| Compound | Space group | System | Theory | Result | measured |
|---|---|---|---|---|---|
| UIr₂Si₂ | I4/mmm | - | Meep, on r2SCAN | WGP ER (λ = 193 nm) 28.6 dB; wire-grid polarizer transmittance at 193 nm 28 % | - |
| SrCu₂Si₂ | I4/mmm | - | DFT (PBEsol) | G 61 GPa; Young's modulus 151 GPa | - |
| Sr2Ag5Cd5 | Cmmm | (130) surface | DFT (r2SCAN) | E_surf 0.75 J/m² | - |
| CuAu-ordered copper indium sulfide | - | - | Boltzmann equation in r2SCAN | fraction of the phonon thermal conductivity carried by interband tunneling at 300 K (r2SCAN BTE) 0.68 %; ratio of κL in the most conductive direction to that in the least conductive at 300 K (Boltzmann transport, r²SCAN) 1.17; 300 K lattice thermal conductivity (LTC) in the lowest-κ direction from r2SCAN Boltzmann transport calculations 8.53 W/m-K; r2SCAN average phonon linewidth-to-frequency ratio at 300 K 1.8 %; average lattice thermal conductivity at 300 K (r2SCAN) 9.49 W/m-K | CuInS2 (chalcopyrite, I-42d): thermal conductivity = 0.037 W/(cm K) |
| Ti5In4Al | P4/mmm | - | DFT (r2SCAN) | bulk modulus K 101 GPa | - |
| SrGa₂Te₄ | Cccm | - | hybrid DFT (HSE06) | theoretical smallest valence-to-conduction band separation at the same k-point 1.30 eV | SrGa2Te4 (I4/mcm): band gap = 0.93 eV (powder, 295 K, diffuse reflectance) |
| monoclinic zinc molybdate | - | - | r2SCAN+U | relative weight of four-phonon processes in the scattering of heat-conducting phonons at 300 K (r2SCAN+U Boltzmann transport) 10.8 % | - |
| NiCu₃ | Pm3̄m | - | r2SCAN, from the Fermi surface | average Drude plasma frequency 6.24 eV | - |
| MgHgSi₂P₄ | I4̄ | temperature: 900, carriers: holes, doping: 19 | DFT (r2SCAN) | ratio of the maximum p-type power factor along the best axis to the worst-axis power factor at the same carrier concentration (AMSET, 900 K) 1.2; dimensionless figure of merit at 900 K, optimized over hole concentration, for an assumed phonon thermal conductivity 1.55; hole deformation potential Ξh 1.4 eV; ion-clamped dielectric constant passed to AMSET 9.7; total (electronic + ionic) dielectric constant passed to AMSET 12.7; effective polar optical phonon energy 34 meV | - |
| (210)-oriented ZrSb surface | P2₁3 | - | DFT (r2SCAN) | E_surf 1.22 J/m² | - |
| ScAlCO | P6₃mc | - | PBEsol, with HSE06's band energies | product of the hole mobility and the 3/2 power of the relative DOS effective mass 130 cm²/(V s); hole mobility perpendicular to the c axis in a tetragonal, trigonal or hexagonal crystal 77 cm²/(V s) | - |
| (113)-oriented Ta₂Ni₉Cu surface | P4/mmm | - | DFT (r2SCAN) | E_surf 2.35 J/m² | - |
| Sr₅Rh₆O₁₈ | Im3̄ | - | DFT (r2SCAN) | theoretical density 5.64 g/cc; energy relative to the most stable decomposition products 127 meV per atom; atomization energy per atom 4.77 eV atom⁻¹; DOS at EF 0.09 per eV per atom | - |
| (310)-oriented Cd₄BeTe₅ surface | I4̄ | - | DFT (r2SCAN) | E_surf 0.38 J/m² | - |
| Bi₃OSe₃ | P6₃/m | - | HSE06, intrinsic part, bands filled at 300 K | spin-Hall conductivity (SHC) at the HSE06 level 189 ħ/e S/cm; collinear spin Hall conductivity from HSE06 with spins parallel to the spin current 244 ħ/e S/cm | - |
| η-Mo₃Fe₃N | - | - | DFT (r2SCAN) | theoretical density 9.01 g/cc; energy relative to the most stable decomposition products 21 meV per atom; atomization energy per atom 5.22 eV atom⁻¹; DOS at EF 0.77 per eV per atom | - |
| ordered Zr₀.₅Ti₀.₅Zn | Fm3̄m | - | DFT (r2SCAN) | G 53 GPa; Young's modulus 137 GPa | - |
| 1T-zirconium(IV) sulfide | P3̄m1 | temperature: 600, bands: hse06, carriers: holes, doping: 19 | AMSET without the carriers' screening of phonons (r2SCAN's bands fitted to HSE06's, with spin-orbit coupling) | μp at 600 K from AMSET 7 cm²/(V s); second-best-axis μp at 600 K computed with AMSET 3 cm²/(V s); POP share of the total hole scattering rate at 600 K (pure crystal) 91 %; polar optical phonon scattering rate of holes in the pure crystal at 600 K 277.8 per ps; hole drift mobility μ computed using AMSET at a carrier density of 10¹⁹ cm⁻³ and 600 K 6 cm²/(V s); p-type conductivity at p = 10¹⁹ cm⁻³ and 600 K (AMSET) 10 S/cm | - |
| Ti₃ON₃ | I4̄3m | - | linear response in r2SCAN | electron-phonon coupling parameter λel-ph 0.56 | - |
| Y₂TeS₂ | Immm | - | derived from AMSET without the carriers' screening of phonons (r2SCAN's bands fitted to HSE06's, with spin-orbit coupling), and from the phonons' Boltzmann equation (r2SCAN+rVV10) | peak n-type ZT at 900 K with the lattice thermal conductivity scaled from 300 K 0.59 | - |
| Hg2CdZnS4 | I-42m | - | DFT (r2SCAN) | high-frequency dielectric constant ε∞ (r2SCAN) 7.19 | - |
| AgHg2BS4 | Pmn21 | - | DFT (r2SCAN) | G 22 GPa; Young's modulus 58 GPa | - |
| HfSe3 | P21/m | - | Boltzmann equation in r2SCAN+rVV10 | fraction of the phonon thermal conductivity carried by interband tunneling at 300 K (r2SCAN BTE) 2.26 %; κL,max/κL,min (r2SCAN+vdW, 300 K) 9.4; 300 K lattice thermal conductivity (LTC) in the lowest-κ direction from r2SCAN Boltzmann transport calculations 0.86 W/m-K; mean fractional phonon linewidth ⟨Γ/ω⟩ at T = 300 K from vdW-corrected r²SCAN 2.2 %; Tr(κL)/3 at 300 K from DFT (r2SCAN) and the Boltzmann transport equation 4.43 W/m-K | - |
| (211)-oriented HfGe surface | Pnma | - | DFT (r2SCAN) | E_surf 1.47 J/m² | - |